DFT results

SrNiO3 (strontium nickelate) (Pm-3m)
functional: PBEsol+DMFT
maximum long-time d-shell magnetic moment in the paramagnetic phase: 0.071 μB
highest instantaneous on-site magnetic moment of the d electrons: 1.208 μB
quasiparticle mass enhancement factor m*/mb: 1.080

MgZr2Au3 (P4/mmm)
functional: HSE
cell volume per atom: 19.0 Å^3/atom

V3WRu2 (P4/mmm)
functional: r²SCAN
bulk resistivity × MFP, c direction: 14.18 10⁻¹⁶ Ω m²

MgZrSe2 (P63/mmc)
functional: r²SCAN
cell volume per atom: 20.2 Å^3/atom

LuSc3O6 (R-3)
functional: r²SCAN
remark: without LO-TO splitting
maximum zone-center phonon frequency (no LO-TO splitting): 646 cm^-1

α-strontium metasilicate, (001) plane strained biaxially by +1.2%
functional: r²SCAN
strain energy Es: 1.428 meV atom⁻¹
mean in-plane normal stress in the tension-positive convention: 1.263 GPa

NbRuMo4 (Cmm2)
functional: optB88-vdW
density of electronic states g(E) within roughly 0.2 eV on either side of the Fermi level: 0.992 states/eV per atom
electron spin polarization in an energy window around EF: -5.12 %
largest local spin magnetic moment μ_spin: 0.383 μB

V5Ir (Cmmm)
functional: GGA-PBEsol
remark: without LO-TO splitting
maximum zone-center phonon frequency (no LO-TO splitting): 313 cm^-1

HfV2N (P4/nmm)
functional: MACE-MPA-0 (machine-learned potential)
lowest ω_opt(Γ) (< 0 if imaginary): 91.35 cm^-1

V2W2CN (I-4m2)
functional: GGA-PBEsol
bulk modulus K: 289 GPa

ordered WS1.5Te0.5 (P3m1)
functional: rVV10
remark: without LO-TO splitting
maximum zone-center phonon frequency (no LO-TO splitting): 400 cm^-1

Co2AgGa2 (P-3m1)
functional: GGA-PBEsol
aggregate shear-wave velocity VS: 2.017 km/s
Debye temperature (elastic): 280.8 K

LuLiSSe (R-3m)
functional: GGA-PBEsol
cell volume per atom: 20.6 Å^3/atom

hcp barium (P63/mmc)
functional: HSE
cell volume per atom: 68.1 Å^3/atom
experimental value: Ba (Im-3m): volume 62.50 Å³/atom (5 K, diffraction)

HgMoO4 (mercury(II) molybdate) (C2/c)
functional: HSE
calculated direct band gap: 3.840 eV

AgInSnTeSe3 (P1)
functional: GGA-PBEsol
shear modulus (VRH average): 14.61 GPa
E_Hill: 37.54 GPa
frequency of the highest optical mode at Γ in the computed cell: 221.5 cm^-1
excess enthalpy over a mechanical mixture of I-4 AgInSnTe4 and I-4 AgInSnSe4: 3.799 meV atom⁻¹
VRH Poisson's ratio: 0.284
polycrystalline longitudinal elastic wave velocity vl: 2.888 km/s

Sn3P4 (P-43m)
functional: r²SCAN
harmonic average of the effective mass of holes over crystal directions: 0.407 m_0

BaSr3O4 (Pm-3m), +1% biaxial strain in the (001) plane
functional: GGA-PBEsol
cell volume per atom: 18.2 Å^3/atom

TaNb7 (P4/mmm), on the lattice of TaW7
functional: HSE
remark: without LO-TO splitting
maximum zone-center phonon frequency (no LO-TO splitting): 257 cm^-1

V3Mo2 (I4/mmm), with the lattice vectors of Ti3Mo2
functional: HSE12+SOC
density of electronic states g(E) within roughly 0.2 eV on either side of the Fermi level: 0.845 states/eV per atom

rhombohedral BiAlO3 (R3c), (11-20)-plane biaxial strain: +2.4%, cell clamped out of plane
functional: TM
strain energy Es: 11.77 meV atom⁻¹
mean in-plane normal stress in the tension-positive convention: 7.130 GPa

TaIr2Cu (I4/mmm), -0.8% biaxial strain in the (001) plane
functional: BLYP
calculated band gap: 0.00 eV

Au2CaSiSe2Te2 (C2)
functional: r²SCAN
remark: doubtful: the cell's symmetry or starting geometry may have kept it from a lower structure
E_form: -0.57 eV per atom

YIrInGa4 (P4/mmm)
functional: AM05+SOC
calculated band gap: 0.00 eV